DFT results

CuGa2AsSe2 [I-4m2] / r²SCAN shifted to the HSE06 gap / ordinary refractive index at 589 nm 3.33 / index of refraction for c-polarized light (589 nm) 3.51
Eu2B5O9(OH)·H2O [P1] / r²SCAN shifted to the HSE06 gap / principal refractive index at 589 nm (55° from b) 1.67 / refractive index (589 nm, 42° from c) 1.68 / index of refraction at 589 nm along a principal axis tilted 25° from a 1.70
NdHoGeCl2 [P3m1] / r²SCAN+rVV10 shifted to the HSE06 gap / ordinary refractive index at 589 nm 1.80 / index of refraction for c-polarized light (589 nm) 3.16
MgCoF5 [P21/c] / r²SCAN+U shifted to the HSE06 gap / index of refraction for c-polarized light (589 nm) 1.51 / refractive index at 589 nm normal to the bc plane 1.57 / b-axis refractive index at 589 nm 1.59
LaAlO3 [I4/mcm] / r²SCAN shifted to the HSE06 gap / ordinary refractive index at 589 nm 2.06 / index of refraction for c-polarized light (589 nm) 2.07 [expt.: LaAlO3 (R-3c): refractive index = 2 (at 1240 nm, spectroscopic ellipsometry); LaAlO3 (phase not stated): refractive index = 4.98 (at 299792 nm, at 1 THz)]
KAcPtO3 [C2/m] / r²SCAN shifted to the HSE06 gap / refractive index (589 nm, 6° from c) 2.11 / index of refraction at 589 nm approximately perpendicular to the bc-plane 2.21 / b-axis refractive index at 589 nm 2.35
InSbO4 [P21/c] / r²SCAN shifted to the HSE06 gap / index of refraction at 589 nm along a principal axis tilted 29° from a 2.01 / refractive index (589 nm, 18° from c) 2.01 / b-axis refractive index at 589 nm 2.03
LiNH2SO3 [Pca21] / r²SCAN shifted to the HSE06 gap / index of refraction along a at a wavelength of 589 nm 1.54 / b-axis refractive index at 589 nm 1.55 / index of refraction for c-polarized light (589 nm) 1.54 [expt.: LiNH2SO3 (phase not stated): refractive index = 1.507 (at 589 nm, middle principal value)]